DFT results

intermetallic Co4Cu (100) (space group #87), d_slab = 8.2 Å by r2SCAN+rVV10 (remark: doubtful: it includes the strain energy of another functional's geometry) → surface energy γ 2.82 J/m²
Sr3Ta2TiO9 (space group P-3m1), neutral Sr vacancy (site 1 of 2), 45-atom cell by DFT-r2SCAN → average outward movement of the atoms coordinating the defect site 0.085 Å, maximum displacement of a host atom from its unrelaxed position 0.095 Å
zirconium titanium nitride Zr5TiN6 (space group #164), neutral O_i, supercell of 36 atoms by r2SCAN+rVV10 → DOS within ~0.4 eV of EF 0.307 states/eV per atom
lanthanum zinc germanide LaZnGe2 (space group #63) by DFT-PBEsol → atomic volume 20.8 A^3/atom
Zr2CrZn (space group P4/mmm), (110) surface, 9.2 Å film by r2SCAN+SOC (remark: doubtful: the reference from which the result counts may be unsound) → surface energy γ 1.32 J/m²
TiCo2NiSi2 (space group Pmn21), (100) surface, 3.6 Å film by DFT-HSE06 (remark: doubtful: it includes the strain energy of another functional's geometry) → surface energy γ 2.17 J/m²
cobalt hafnium germanide Co2Hf3Ge4 (space group #12), (010) facet, d_slab = 7.9 Å by HSEsol → calculated band-gap energy 0.00 eV
thorium monoantimonide, (110)-oriented film, ~11 Å thick, outermost Th replaced by Gd by PBEsol+SOC → DOS within ~0.2 eV of EF 1.212 states/eV per atom, maximum spin magnetic moment on a single atom 6.718 μB, maximum on-site orbital magnetic moment (absolute value) 0.145 μB
aluminum tin tungsten oxide Al2SnWO8 (space group #8), Sb_Sn, 1 in every 4 substituted by DFT-PBEsol → substitution energy 1.22 eV
Hf3VS4Se4 (space group #6), P_Se (site 3 of 4), 25% P substitution by DFT-r2SCAN → DOS within ~0.4 eV of EF 0.236 states/eV per atom, DOS spin polarization near EF 32.39 %, total spin magnetic moment of the cell 0.339 μB, maximum spin magnetic moment on a single atom 0.649 μB
LiO2Cl (space group P42/ncm) by HSE06+D3 → a 4.694 Å, lattice parameter c 10.20 Å, density 2.200 g cm⁻³, average nearest-neighbour interatomic distance 1.657 Å, average spacing between adjacent layers 5.098 Å; vs measured: a = 4.722, c = 10.298 Å (293 K, diffraction)
vanadium tin sulfide VSn3S8 (space group #166), neutral Cu_i, relative to the pure elements, supercell of 24 atoms by MACE-MPA-0 (machine-learned potential) → defect formation enthalpy ΔHf -0.89 eV